Computed values

Ca8Pt2Sb (space group C2/m, #12) was studied in r2SCAN, where its Im ε_inter at ħω = 0.5 eV equals 36, its Im ε_inter at ħω = 0.75 eV equals 36, its Im ε_inter at ħω = 1 eV equals 27, its Im ε_inter at ħω = 1.25 eV equals 22, its Im ε_inter at ħω = 1.5 eV equals 18 and its Im ε_inter at ħω = 2 eV equals 9.6.
Within r2SCAN, CaY3Ag4 (space group P4/mmm, #123) is found to have a plasma frequency of 4.84 eV, a square root of the mean-square Fermi velocity of 5.82 ×10⁵ m/s, a product of electrical resistivity ρ and carrier mean free path λ of 12.6 ×10⁻¹⁶ Ω m², a minimum plasma frequency of 4.80 eV, a maximum plasma frequency of 4.91 eV and a ρλ along the most favorable axis of 12.4 ×10⁻¹⁶ Ω m².
Within r2SCAN+rVV10, CsTlWS4 (space group P2_1/m, #11) is found to have a density of states effective mass for electrons of 1.8 m0, a conduction band effective density of states Nc at 300 K of 6.2e+19 per cm³, an energy distance from the lowest conduction band to the next of 0.12 eV, a mh* of 1.4 m0, a density of states effective mass of holes of 3.0 m0 and an effective density of states at the valence band edge at 300 K of 1.3e+20 per cm³.
Within r2SCAN+U, perovskite gadolinium nickelate (space group Pnma, #62) is found to have a magnetic moment of 1.6 μ_B/atom. As measured, it has a saturation moment per atom of 1.5 μB (powder, in a saturating field, 2 K, magnetization to 14 T).
Within r2SCAN+rVV10, Y6MnAs2 (space group P-62m, #189) is found to have a C11 of 120 GPa, a C12 of 42.7 GPa, a C13 of 40.3 GPa, a C33 of 89.7 GPa and a C44 of 49.7 GPa.
Within r2SCAN, U3Ni2P4 (space group C2/m, #12) is found to have a plasma frequency of 1.85 eV, a square root of the mean-square Fermi velocity of 1.79 ×10⁵ m/s, a product of electrical resistivity ρ and carrier mean free path λ of 28.2 ×10⁻¹⁶ Ω m², a minimum plasma frequency of 1.70 eV, a maximum plasma frequency of 2.05 eV and a ρλ along the most favorable axis of 25.2 ×10⁻¹⁶ Ω m².
Within r2SCAN, LaCuZnSi2 (space group I-4m2, #119) is found to have a number of electrons in occupied 5d states per La atom of 2.4, a La 5d-band center vs. EF (occupied states) of -3.32 eV, a number of electrons in occupied 4f states per La atom of 0.2, a La 4f-band center vs. EF (occupied states) of -2.05 eV, a number of electrons in occupied 3d states per Cu atom of 9.7 and a Cu 3d-band center vs. EF (occupied states) of -3.86 eV.
Within r2SCAN, SrPtF6 (space group P-31c) is found to have a mean Bader charge on strontium atoms of 1.77 e, a mean Bader charge on platinum atoms of 2.05 e and a mean Bader charge on fluorine atoms of -0.64 e.
Sr3In3Sn8 (space group Immm, #71) was studied in r2SCAN, where its Im ε_inter at ħω = 0.5 eV equals 96, its Im ε_inter at ħω = 0.75 eV equals 74, its Im ε_inter at ħω = 1 eV equals 53, its Im ε_inter at ħω = 1.25 eV equals 40, its Im ε_inter at ħω = 1.5 eV equals 35 and its Im ε_inter at ħω = 2 eV equals 24.
Within r2SCAN, Pd7Ge2Te (space group I4/mmm, #139) is found to have a small-sphere absorption in water over the 400–700 nm range of 19 μm²/μm³ and a small-sphere absorption in water over the 700–1350 nm range of 6.0 μm²/μm³.
MgPd3Ga2 (space group P4/mmm, #123) was studied in r2SCAN, where its ⟨V_Bader⟩(Mg) equals 5.7 Å³, its ⟨V_Bader⟩(Pd) equals 20.0 Å³ and its ⟨V_Bader⟩(Ga) equals 12.1 Å³.
Y4Ag2AuGa (space group R-3m) was studied in r2SCAN, where its G equals 30.1 GPa, its E-modulus equals 80.1 GPa, its Poisson's ratio ν equals 0.33, its mass density equals 7.44 g/cm³, its modulus of hydrostatic compression equals 77.8 GPa and its universal anisotropy index A^U equals 0.43.
Within r2SCAN, Fe3Co (space group Cmcm, #63) is found to have a wavelength of the dip in reflectivity of 410 nm and a reflectance at the local minimum of the reflection spectrum of 51 %.
Ca6ScS8 (space group Fm-3m, #225) was studied in r2SCAN, where its small-sphere absorption in water over the 400–700 nm range equals 0.44 μm²/μm³ and its small-sphere absorption in water over the 700–1350 nm range equals 6.2 μm²/μm³.
Mg2Sb (space group P4/nmm, #129) was studied in r2SCAN, where its number of electrons in occupied 5s states per Sb atom equals 1.8, its Sb 5s-band center vs. EF (occupied states) equals -10.40 eV, its number of electrons in occupied 5p states per Sb atom equals 4.7 and its Sb 5p-band center vs. EF (occupied states) equals -3.73 eV.
Within r2SCAN+rVV10, KOs2O8 (space group P-1, #2) is found to have a N(EF) including spin-orbit coupling of 0.36 per eV per atom and a cohesive energy including spin-orbit coupling of 4.88 eV per atom.
Ra2NdCu2NbO8 (space group P4/mmm, #123) was studied in r2SCAN shifted to the HSE06 gap, where its long-wavelength limit of the optical refractive index n∞ equals 2.29, its electronic contribution to the dielectric constant equals 5.23, its index of refraction n for 589 nm light equals 2.46, its long-wavelength refractive-index anisotropy equals 0.293, its birefringence Δn at 589 nm equals 0.452 and its photon energy hν at the 1 per micron onset of direct absorption equals 3.00 eV.
Within r2SCAN+rVV10, K4FeP2S8 (space group P-1, #2) is found to have a ΔHf of -1.0 eV per atom.
Within r2SCAN+U, FeInGaF6 (space group C2, #5) is found to have an E(VB) − E(VB−1) in the spin channel of the valence-band maximum of 0.77 eV and a magnitude of the VBM offset between spin channels of 0.68 eV.
SrMg2Ge (space group P4/nmm) was studied in r2SCAN, where its electronic DOS at the Fermi energy equals 0.14 per eV per atom.
La10MgGa9O30 (space group P-1, #2) was studied in r2SCAN, where its number of electrons in occupied 5d states per La atom equals 1.1, its La 5d-band center vs. EF (occupied states) equals -2.17 eV, its number of electrons in occupied 4f states per La atom equals 0.2, its La 4f-band center vs. EF (occupied states) equals -1.41 eV, its number of electrons in occupied 4s states per Ga atom equals 0.5 and its Ga 4s-band center vs. EF (occupied states) equals -5.70 eV.
Hf2ZrNiPd3As4 (space group Pm) was studied in r2SCAN, where its N(EF) including spin-orbit coupling equals 0.11 per eV per atom.
Within r2SCAN+U+rVV10, Mn3SnCl8 (space group R-3m, #166) is found to have a Néel temperature of 7.4 K, a MFA critical temperature Tc of 13 K, a paramagnetic Curie–Weiss temperature of 8.7 K, a magnon bandwidth W of 2.2 meV and a speed of the fastest magnons of 0.18 km/s.
Within r2SCAN, La5Ir2 (space group C2/c, #15) is found to have a volume per atom of 31 Å³/atom.
freieslebenite AgPbSbS3 was studied in r2SCAN, where its EFG Vzz (Ag) equals -9.74 ×10²¹ V/m², its quadrupole asymmetry parameter for silver equals 0.66, its EFG Vzz (Pb) equals -10.1 ×10²¹ V/m², its quadrupole asymmetry parameter for lead equals 0.84, its EFG Vzz (Sb) equals -25.7 ×10²¹ V/m² and its quadrupole asymmetry parameter for antimony equals 0.31.
Zr2VSi2 (space group P4/mbm) was studied in r2SCAN, where its bulk modulus B0 equals 145 GPa.
Rb2H4TeO6 (space group C2/c) was studied in r2SCAN+rVV10, where its theoretical minimum vertical gap between the valence and conduction bands equals 3.55 eV and its theoretical band gap with SOC equals 3.56 eV.
Within r2SCAN+rVV10, Rb2GdTmS4 (space group P-3m1, #164) (remark: 4f levels left out) is found to have a theoretical Eg of 2.7 eV.
Within r2SCAN, Sc6NiP2 (space group P-62m, #189) is found to have a bulk modulus B0 of 92 GPa.
C15 HoPt2 was studied in r2SCAN, where its N(EF) including spin-orbit coupling equals 0.45 per eV per atom.
Within r2SCAN, Hf3Zr2Rh2 (space group C2/m) is found to have a ρλ product along the least favorable axis of 24.5 ×10⁻¹⁶ Ω m².
Within r2SCAN, MgZrAu2Zn2 (space group P-3m1, #164) is found to have a small-sphere absorption in water over the 400–700 nm range of 19 μm²/μm³ and a small-sphere absorption in water over the 700–1350 nm range of 8.0 μm²/μm³.